Computed values

1. Co1 Cu1 Ni1 [No. 5], (010) plane strained biaxially by -1.5%: AM05 DOS within ~0.2 eV of EF 1.186 states/eV per atom, spin polarization near the Fermi level -72.45 %, largest local magnetic moment (spin contribution) 1.554 μB, E_strained − E_unstrained 6.546 meV atom⁻¹, ⟨σ∥⟩ (tension positive) -6.470 GPa
2. wurtzite BAs: PET-OMat-S+D3(BJ) (machine-learned potential) (remark: without LO-TO splitting) maximum zone-center phonon frequency (no LO-TO splitting) 715 cm-1 [measured: BAs (zinc blende, F-43m): highest zone-centre phonon 698 cm⁻¹ (single crystal, 294 K, Raman spectroscopy)]
3. As2 Au1 In1 [No. 123]: DFT (PBE) E_form 0.26 eV/atom
4. 1T-TiTe2: DFT-LDA (remark: without LO-TO splitting) maximum zone-center phonon frequency (no LO-TO splitting) 279 cm-1